We ran PBE on half-Heusler BiMnPt and found that its mean atomic volume is 22 Å^3/atom.
When Li2MgTl in F-43m is calculated with PBE, the crystallographic density D_x is 5.00 g/cm3, the signed distance to the hull of all other phases (positive above) is -33 meV atom⁻¹, the cohesive energy per atom is 1.89 eV atom⁻¹ and the density of states at the Fermi level is 0.293 per eV per atom.
When LaNi4Pd intermetallic in Cmmm, #65 is calculated with PBE, the mean atomic volume is 15 Å^3/atom.
When BaSrPb intermetallic in Pnma, #62 is calculated with HSE06, the net magnetization is 0.0 μ_B/atom.
We ran r2SCAN+rVV10 on the lutetium copper sulfide LuCuS2 in Pnma, #62 and found that its crystallographic density D_x is 6.47 g/cm3, its signed distance to the hull of all other phases (positive above) is 5 meV atom⁻¹ and its cohesive energy per atom is 5.28 eV atom⁻¹.
We ran PBE on BaBiIO2 in Cmcm, #63 and found that its mean atomic volume is 26 Å^3/atom. Experiment gives it a volume of 24.69 Å³/atom (diffraction).
We ran r2SCAN on AsCdLaO in P4/nmm, #129 and found that its net magnetization is 0.0 μ_B/atom.
We ran HSE06 on the sodium yttrium copper selenide Na3YCu2Se4 in Pmma, #51 and found that its mean atomic volume is 21 Å^3/atom.
We ran HSEsol on the sodium tantalum selenide NaTaSe2 in P63/mmc, #194 and found that its calculated bandgap energy is 0.9 eV.
We ran r2SCAN+rVV10 on the chromium molybdenum sulfide CrMo2S4 in C2/m, #12 and found that its mean atomic volume is 16 Å^3/atom. In the lab, CrMo2S4 (Cc) shows a volume of 16.10 Å³/atom (diffraction).
When pyroxmangite (MnO3Si) is calculated with r2SCAN+U, the mean atomic volume is 12 Å^3/atom. As measured, it has a volume of 11.60 Å³/atom (diffraction).
When the lanthanum iodide LaI2 in P-3m1, #164 is calculated with r2SCAN+rVV10, the net magnetization is 0.0 μ_B/atom.
We ran r2SCAN+rVV10 on the thallium copper tin sulfide Tl2Cu2SnS4 in Ibam, #72 and found that its crystallographic density D_x is 6.46 g/cm3, its signed distance to the hull of all other phases (positive above) is 31 meV atom⁻¹ and its cohesive energy per atom is 3.61 eV atom⁻¹.
When CaTiO3 in P63/mmc is calculated with r2SCAN, the net magnetization is 0.0 μ_B/atom.
When the potassium cobalt iodide K2CoI4 in I-42m, #121 is calculated with r2SCAN, the net magnetization is 0.4 μ_B/atom.
When the lutetium scandium rhenium carbide LuSc2ReC4 in Immm, #71 is calculated with r2SCAN, the crystallographic density D_x is 8.59 g/cm3, the cohesive energy per atom is 6.76 eV atom⁻¹ and the density of states at the Fermi level is 0.17 per eV per atom.
When the technetium fluoride TcF4 in Cmce, #64 is calculated with r2SCAN, the largest atom-resolved magnetic moment is 1.56 μB, the saturation magnetisation μ_0M_s is 0.00 T and the energetic preference for ferromagnetism over the lowest-lying alternative ordering is -43 meV per magnetic atom.
When chalcopyrite BeSiN2 in I-42d is calculated with PBE, the calculated minimum direct band gap is 3.57 eV.
We ran r2SCAN on Mn6PtAu2 intermetallic in Immm, #71 and found that its mean atomic volume is 15 Å^3/atom.
We ran PBEsol on orthorhombic O2Re and found that its formation enthalpy is -1.6 eV atom⁻¹. Experimentally, it has a formation enthalpy of -449 kJ/mol (orthorhombic, 298 K).
We ran r2SCAN+rVV10 on F2Gd3O4Rb in P21/m, #11 and found that its crystallographic density D_x is 6.89 g/cm3, its signed distance to the hull of all other phases (positive above) is 77 meV atom⁻¹ and its cohesive energy per atom is 6.33 eV atom⁻¹.
We ran r2SCAN on the lithium silver fluoride Li4Ag2F11 in P1, #1 and found that its net magnetization is 0.0 μ_B/atom.
We ran r2SCAN on SrLa2Zn3Sn3 intermetallic in P63/mcm, #193 and found that its mean atomic volume is 27 Å^3/atom.
When the iron scandium aluminum oxide FeSc2AlO6 in P-6m2, #187 is calculated with r2SCAN+U, the net magnetization μ₀M with unconstrained spin directions is 0.00 T and the net magnetic moment per magnetic atom with unconstrained spin directions is 0.00 μB.
When Pd5InAs in P4/mmm is calculated with r2SCAN, the shear modulus μ is 59 GPa and the E-modulus is 158 GPa.
We ran r2SCAN on KAlSi in P-3m1 and found that its formation enthalpy is 0.0 eV atom⁻¹.
We ran HSE06 on SSe2Zr in Pnma, #62 and found that its calculated minimum direct band gap is 1.62 eV.
When Na3Sn5 in I4/mmm is calculated with r2SCAN, the mean atomic volume is 26 Å^3/atom.
We ran r2SCAN on the potassium gadolinium fluoride KGdF4 in P4/mmm, #123 and found that its crystallographic density D_x is 4.81 g/cm3, its signed distance to the hull of all other phases (positive above) is 26 meV atom⁻¹ and its cohesive energy per atom is 5.35 eV atom⁻¹.
We ran r2SCAN on TiNi4Cd intermetallic in F-43m, #216 and found that its formation enthalpy is -0.2 eV atom⁻¹.
We ran r2SCAN+U on CsCr2F6 in C2 and found that its crystallographic density D_x is 3.55 g/cm3 and its signed distance to the hull of all other phases (positive above) is 61 meV atom⁻¹.
When Ba2TlPb5 in Amm2 (no spin) is calculated with r2SCAN+rVV10, the crystallographic density D_x is 9.47 g/cm3, the cohesive energy per atom is 3.28 eV atom⁻¹ and the density of states at the Fermi level is 0.58 per eV per atom.